GGA-PBE run on wurtzite InSb in P63mc finished: elastic constant C44 = 15.65 GPa, isotropic Poisson ratio (VRH) = 0.282, theoretical Vickers hardness (H_v, empirical model) = 2.842 GPa, polycrystalline longitudinal elastic wave velocity v_l = 3.409 km/s, v_t (polycrystal) = 1.879 km/s, Debye temperature from elastic wave velocities = 187.4 K [observed: InSb (F-43m): Poisson's ratio = 0.298 (isotropic average of measured elastic constants), Knoop hardness = 2.2 GPa, longitudinal speed of sound = 3.59 km/s (293 K), transverse speed of sound = 1.91 km/s (293 K), Debye temperature = 202 K]
GGA-PBE run on W4VGe3Si7 in Cm finished: density of electronic states g(E) within roughly 0.4 eV on either side of the Fermi level = 0.245 states/eV per atom
GGA-PBEsol run on ordered PbHgS1.5Se0.5 in P3m1 finished: volume = 30.5 A^3/atom
AM05 run on MnAu in Pm-3m finished: volume = 15.4 A^3/atom
PET-OMAD-S+D3(BJ) (machine-learned potential) run on ordered Ga0.5Al0.5P in Pmn21, +3% biaxial strain in the (001) plane finished: strain energy per atom = 12.62 meV per atom, mean in-plane normal stress in the tension-positive convention = 3.325 GPa
GGA-PBEsol run on W3V in Cmmm, -0.5% biaxial strain in the (001) plane finished: volume = 15.0 A^3/atom
RPBE run on Sr2HfTiO6 in P4/mmm, at 2.5 GPa (remark: doubtful) finished: hole conductivity effective mass (directional harmonic mean) = 1.255 m_0
DFT-LDA run on P in Cmce, +1% biaxial strain in the (010) plane finished: volume = 17.8 A^3/atom [observed: unstrained P (Cmce): volume = 19.03 Å³/atom (293 K, diffraction)]